crystal, space group, system, functional, a-axis length [Å], lattice parameter b [Å], c [Å], ρ [g cm⁻³], nearest-neighbor distance averaged over all atoms [Å], distance from copper to the closest atom in its first coordination shell [Å], experimental value
chalcostibite CuSbS2, Pnma, under uniaxial strain of -1.6% in the [010] direction, HSE06, 6.079, 3.746, 14.69, 4.954, 2.347, 2.316, "CuSbS2 (orthorhombic chalcostibite, Pnma): a = 6.021, b = 3.802, c = 14.501 Å (powder XRD, on the paper's own axes); unstrained CuSbS2 (chalcostibite, Pnma): density 4.95 g/cm³ (natural mineral)"